Simulation summary

[PET-OMAD-S (machine-learned potential)] Ti7NbN8 (No. 12): volume = 9.4 Å³/atom
[r2SCAN] Ti3Pb (No. 194), (0001) biaxial strain, ε = +3.6%: volume = 19.3 Å³/atom
[r2SCAN] Hf4CN3 (No. 12), C2/m starting geometry (form 1): lattice constant a = 10.17 Å, lattice constant b = 4.534 Å, lattice constant c = 9.095 Å, density = 13.60 g/cm³, mean distance to the nearest neighbour = 2.251 Å, β of the conventional cell = 116.6 °
[PBE] KBiSn2O6 (No. 38), -2% axial strain in the [010] direction: hole mass (harmonic mean over directions) = 1.614 m_e, energy relative to the unstrained cell = 3.342 meV/atom, uniaxial stress, positive in tension = -3.574 GPa
[LDA] ScB7N8 (No. 8) (remark: doubtful: it includes the strain energy of another functional's geometry): formation energy = -1.35 eV/atom
[PBE] MnS (No. 166), (0001) biaxial strain, ε = -2.25%: lattice constant a = 3.558 Å, lattice constant c = 8.998 Å, density = 4.394 g/cm³, mean distance to the nearest neighbour = 2.543 Å, shortest distance from Mn to its first shell of neighbours = 2.543 Å, longest distance from Mn to its first shell of neighbours = 2.543 Å [measured: unstrained MnS (α, cubic, Fm-3m): density 4 g/cm³ (298 K)]
[PET-OMAD-S (machine-learned potential)] CuSbTe2 (R3m) (remark: without LO-TO splitting): highest zone-center phonon = 214 cm-1
[MS2] simple cubic Sb (remark: doubtful): density of states within about 0.2 eV of the Fermi level = 0.487 states/eV per atom, energy relative to the R-3m structure = 39.98 meV/atom
[PBEsol] InScZnO4 (R3m), -0.8% biaxial strain in the (11-20) plane (remark: doubtful): hole mass (harmonic mean over directions) = 1.988 m_e
[HSE06@PBE] Zn2SiO4 (No. 122): calculated band gap = 4.70 eV [measured: Zn2SiO4 (willemite, R-3): band gap 5.4 eV]
[r2SCAN] HfTiTa2Si8 (Pm), -3.6% biaxial strain in the (001) plane: longest distance from Ti to its first shell of neighbours = 2.871 Å, strain normal to the (001) plane = 3.566 %
[PBE] Ge7Si5 (P3m1) (remark: doubtful): electron effective mass = 0.31 m_e
[PBE] KLuF4 (No. 166): electron effective mass = 0.54 m_e
[GFN1-xTB (tight binding)] BP (Fm-3m): density of states within about 0.2 eV of the Fermi level = 0.384 states/eV per atom, mean Fermi velocity = 11.07 10⁵ m/s, energy relative to the zinc blende structure = 958.0 meV/atom
[PBE] alpha-quartz GeO2 (P3121): volume = 14.4 Å³/atom [measured: volume 13.54 Å³/atom (298 K, diffraction)]
[rev-vdW-DF2] Nb2SSe2Te (No. 156), P3m1 atomic arrangement with 31% mixed pairs: volume = 22.4 Å³/atom
[rev-vdW-DF2] SrZrO3 (Imma): electron effective mass = 0.61 m_e
[r2SCAN] K3Sb2Cl9 (No. 150) (remark: doubtful: it includes the strain energy of another functional's geometry): formation energy = -1.54 eV/atom
[PBEsol] ordered Sc0.5Al0.5N (No. 166), +2% axial strain in the [11-20] direction: volume = 9.8 Å³/atom
[PBE] Tl6TaNbO8 (Amm2): lattice constant a = 10.85 Å, lattice constant b = 8.581 Å, lattice constant c = 7.343 Å, density = 7.909 g/cm³, mean distance to the nearest neighbour = 2.214 Å
[PBE] β-CoGa, (110) biaxial strain, ε = +1% (remark: without LO-TO splitting): highest zone-center phonon = 234 cm-1
[PBE] zinc-blende InSb (F-43m): Vickers hardness (empirical estimate) = 2.869 GPa, longitudinal speed of sound in a polycrystal = 3.396 km/s, transverse speed of sound in a polycrystal = 1.879 km/s, elastic Debye temperature = 187.9 K [measured: Knoop hardness 2.2 GPa, longitudinal speed of sound 3.8 km/s, transverse speed of sound 1.91 km/s (293 K), Debye temperature 205 K (from elastic constants, ultrasonic elastic constants at low temperature)]
[MACE-MPA-0 (machine-learned potential)] Bi2Ga2Al2S9 (Pbam): lowest optical phonon at the zone centre (negative if imaginary) = -150.3 cm⁻¹
[PET-MAD-S 1.6+D3(BJ) (machine-learned potential)] CaZnSSe (No. 156): volume = 26.2 Å³/atom
[LDA (VWN)] CoFePtNi (Pmmm): magnetic moment = 1.37 μB/atom [measured: CoFePtNi (alloy, Fm-3m): saturation moment per atom 1.452 μB (50 K, isothermal magnetization)]
[PBE] LaLuTa2O8 (No. 5): formation energy = -3.26 eV/atom
[r2SCAN] V3Co2NiSi3 (No. 156), +1.6% axial strain in the [1-100] direction (remark: doubtful: the cells may differ in a second way, such as a distortion that only some of them made, so their differences needn't come from the stated change): density of states within about 0.2 eV of the Fermi level = 0.179 states/eV per atom, spin polarisation near the Fermi level = 77.62 %, largest spin moment on one atom = 0.785 μB, energy relative to the unstrained cell = -0.023 meV/atom, uniaxial stress, positive in tension = 3.174 GPa
[GFN1-xTB (tight binding)] GaAl2As3 (No. 156): volume = 22.4 Å³/atom
[PBEsol] spinel GeFe2O4, (111) biaxial strain, ε = +0.75% (remark: doubtful): strain normal to the (111) plane = -0.918 %
[RPBE] Ba2HfZrO6 (P4/mmm): calculated band gap = 3.36 eV
[GW (G0W0 from PBE)] GeSiN2 (P3m1): calculated smallest direct gap = 2.377 eV
[PBEsol] GdScTe2 (No. 166), +0.8% axial strain in the [1-100] direction: calculated band gap = 0.00 eV